| formula | symmetry | system | theory | remark | highest Γ-point phonon frequency [1/cm] | measured |
|---|---|---|---|---|---|---|
| cubic Al2PdAg | Fm-3m | - | PET-OMAD-S (machine-learned potential) | without LO-TO splitting | 249 | - |
| monoclinic ordered Bi2Se1.5Te1.5 | P2/m | - | PET-OMAD-S+D3(BJ) (machine-learned potential) | without LO-TO splitting | 165 | Bi2Se1.5Te1.5 (alloy, rhombohedral tetradymite, mixed Se/Te outer layers, R-3m): highest zone-centre phonon 160.6 cm⁻¹ (Raman spectroscopy) |
| Na2MgSe2 | Ibam | - | DFT-PBEsol | without LO-TO splitting | 355 | - |
| trigonal Mo2W | P-3m1 | - | DFT-PBEsol | without LO-TO splitting | 243 | - |
| rhombohedral Zn3CdMg2O6 | R3 | +1.2% [0001] uniaxial strain | PET-OMat-S (machine-learned potential) | without LO-TO splitting | 557 | - |
| cubic ordered Hf0.5Zr0.5 | Pm-3m | - | DFT-PBE | without LO-TO splitting | 152 | - |
| Bi2Te3 | R-3m | - | PET-OMAD-S+D3(BJ) (machine-learned potential) | without LO-TO splitting | 138 | highest zone-centre phonon 134 cm⁻¹ (single crystal, 298 K, A1g Raman mode, bulk, Raman spectroscopy) |
| orthorhombic TiSi2O6 | C222 | - | DFT-PBE | without LO-TO splitting | 1130 | - |
| monoclinic Al3Ga2ScN6 | C2/m | - | SevenNet-0 (machine-learned potential) | without LO-TO splitting | 769 | - |
| trigonal ordered Ga0.5Sc0.5N | P3m1 | - | DFT-PBEsol | without LO-TO splitting | 617 | - |
| trigonal SnGe6Pb | P3m1 | - | SevenNet-0 (machine-learned potential) | without LO-TO splitting | 200 | - |
| marcasite-type OsSb2 | - | +2% [100] uniaxial strain | DFT-r2SCAN | without LO-TO splitting | 230 | - |
| BAl3Sb2As2 | Amm2 | - | PBE+D4 | without LO-TO splitting | 499 | - |
| Hg2TeS | P-4m2 | - | PET-OMat-S (machine-learned potential) | without LO-TO splitting | 194 | - |
| tetragonal ordered CdSe0.8Te0.2 | I-4m2 | - | DFT-PBEsol | without LO-TO splitting | 191 | - |
| AlZrCN | P4/mmm | +1.5% biaxial strain in the (001) plane, other dimensions held | DFT-PBEsol | without LO-TO splitting | 601 | - |
| trigonal PtRb2C2 | P-3m1 | - | DFT-PBE | without LO-TO splitting | 1776 | highest zone-centre phonon 1833 cm⁻¹ (powder, Raman) |
| rhombohedral MoVN2 | R-3m | - | DFT-PBE | doubtful; without LO-TO splitting | 587 | - |
| rock-salt AgCl | Fm-3m | +1% biaxial strain in the (001) plane | DFT-PBE | without LO-TO splitting | 110 | unstrained AgCl (Fm-3m): highest zone-centre phonon 105 cm⁻¹ (290 K, far-infrared reflection) |
| orthorhombic SnHfS4 | Imma | - | DFT-PBE | without LO-TO splitting | 321 | - |
| Pb2ZrTiO6 | P4mm | +2.4% biaxial strain in the (001) plane, other dimensions held | r2SCAN+rVV10 | without LO-TO splitting | 802 | - |
| tetragonal PbTlPt5 | P4/mmm | - | PET-MAD-S 1.6 (machine-learned potential) | without LO-TO splitting | 156 | - |
| trigonal Be2MgP2 | P-3m1 | -2.4% [11-20] uniaxial strain | DFT (LDA) | without LO-TO splitting | 557 | - |
| Ru3Rh | Pm-3m | +3% biaxial strain in the (110) plane, other dimensions held | PET-MAD-S 1.6 (machine-learned potential) | without LO-TO splitting | 173 | - |
| orthorhombic ReWTa | Amm2 | - | MACE-MPA-0 (machine-learned potential) | without LO-TO splitting | 188 | - |
| rhombohedral ZrZnI6 | R3 | - | DFT (LDA) | without LO-TO splitting | 202 | - |
| trigonal Ni2MgO3 | P-3m1 | -3% (0001) biaxial strain | rigid-ion Morse (force field) | without LO-TO splitting | 749 | - |
| monoclinic SrBaP4O12 | P2/m | - | MACE-MPA-0+D3(BJ) (machine-learned potential) | without LO-TO splitting | 903 | - |
| tetragonal Sn2Co3Ag3 | P4mm | - | SevenNet-0 (machine-learned potential) | without LO-TO splitting | 189 | - |
| orthorhombic tridymite (SiO2) | C2221 | +2.4% [100] uniaxial strain | DFT-PBE | without LO-TO splitting | 1225 | unstrained SiO2 (rutile (stishovite), P42/mnm): highest zone-centre phonon 967 cm⁻¹ (Raman scattering) |
| C15 Ni2Hf | - | - | PET-OMat-S (machine-learned potential) | without LO-TO splitting | 346 | - |
| orthorhombic NbZrSi2 | Pmmm | at a pressure of 10 GPa | DFT-PBEsol | without LO-TO splitting | 420 | - |